Simulation summary

formula & symmetry & experimental value & theory & remark & result \\
\hline
V6O13 & C2/m & - & r²SCAN & - & isotropic shear modulus 74.4 GPa; isotropic Young's modulus 197 GPa; isotropic Poisson's ratio 0.322; elastic constant C11 323 GPa; elastic constant C12 160 GPa; elastic constant C13 103 GPa \\
Na2Ti2As2O & I4/mmm & - & HSE06 & in its own antiferromagnetic order & net moment 0.00 μB per atom \\
ReSi & P213 & formation enthalpy -0.273 eV/atom (298 K) & vdW-DF2 & - & energy of formation 0.03 eV per atom \\
B20 AlPt & - & - & r²SCAN+rVV10 & - & volume 14.4 Å³ per atom \\
LaOBr & P4/nmm & - & vdW-DF-cx & - & energy of formation -3.11 eV per atom \\
MoF5 & C2/m & formation enthalpy -1387.4 kJ/mol, or -2.3966 eV/atom (monoclinic, 298 K) & revPBE+D3 & D3 may have made this false & energy of formation -2.34 eV per atom \\
Eu3Sb4S9 & Pnma & a = 16.495, b = 4.031, c = 23.843 Å (diffraction, on the paper's own axes) & BLYP & it relaxed far from the starting structure & lattice constant a 17.062 Å; lattice constant b 4.140 Å; lattice constant c 25.008 Å \\
La10OSe14 & I4_1/acd & a = 15.888, c = 21.014 Å (153 K, diffraction) & LAK & - & lattice constant a 16.221 Å; lattice constant c 21.530 Å \\